PET-OMat-S (machine-learned potential) predicts that Ca$_{2}$RbCsCl$_{6}$ (P4/mmm) has a ΔE$_{f}$ of -2.44 eV atom⁻¹.

LDA gives ordered In0.5Al0.5GaAsBi (Pm) a ΔE$_{f}$ of -0.12 eV atom⁻¹.

AM05 predicts that IrPtGeSi (Pm) (remark: doubtful: it includes the strain energy of another functional's geometry) has a ΔE$_{f}$ of -0.61 eV atom⁻¹.

PBE+U gives Co$_{2}$SO$_{5}$ (C2) a ΔE$_{f}$ of -1.61 eV atom⁻¹.

When WC (P-6m2) is measured, the formation enthalpy is -41 kJ/mol (298 K). PBE predicts that hexagonal WC has a ΔE$_{f}$ of -0.20 eV atom⁻¹.

PBE gives PbZrSr$_{2}$O$_{6}$ (P4/mmm) a ΔE$_{f}$ of -2.41 eV atom⁻¹.

rev-vdW-DF2 predicts that SbB$_{2}$N$_{3}$ (Amm2) has a ΔE$_{f}$ of -0.27 eV atom⁻¹.

PET-OMat-S (machine-learned potential) predicts that Pd$_{3}$Co$_{3}$FeMn (P4mm) has a ΔE$_{f}$ of -0.05 eV atom⁻¹.

Experimentally, HfTiO4 (orthorhombic alpha-PbO2 type, disordered, Pbcn) has a formation enthalpy of -2034 kJ/mol (powder, 298 K, oxide-melt solution calorimetry with tabulated oxide enthalpies). PBE gives ordered Hf$_{0.5}$Ti$_{0.5}$O$_{2}$ (Pc) (remark: doubtful: it includes the strain energy of another functional's geometry) a ΔE$_{f}$ of -3.21 eV atom⁻¹.

MACE-MPA-0 (machine-learned potential) predicts that ordered CdS$_{0.2}$Se$_{0.8}$ (R3m) has a ΔE$_{f}$ of -0.63 eV atom⁻¹.

PBE predicts that CdSiN$_{2}$ (P$\bar{6}$m2) has a ΔE$_{f}$ of 0.72 eV atom⁻¹.

As measured, TaC (Fm-3m) has a formation enthalpy of -34 kcal/mol (298 K). r2SCAN gives TaC (F$\bar{4}$3m) a ΔE$_{f}$ of -0.25 eV atom⁻¹.

When SiAs2 (Pbam) is measured, the formation enthalpy is -11.1 kJ/mol (298 K, direct synthesis drop calorimetry). PBEsol gives cubic SiAs$_{2}$ a ΔE$_{f}$ of -0.01 eV atom⁻¹.

PBE predicts that CuNiRu (Fmm2) has a ΔE$_{f}$ of 0.29 eV atom⁻¹.

As measured, Ta2O5 (phase not stated) has a formation enthalpy of -2091.6 kJ/mol (298 K). PBEsol predicts that Ta2O5 (Pmmn) has a ΔE$_{f}$ of -2.90 eV atom⁻¹.

SevenNet-l3i5 (machine-learned potential) predicts that Ge$_{2}$Sn$_{2}$S$_{3}$Se (Cm) has a ΔE$_{f}$ of -0.32 eV atom⁻¹.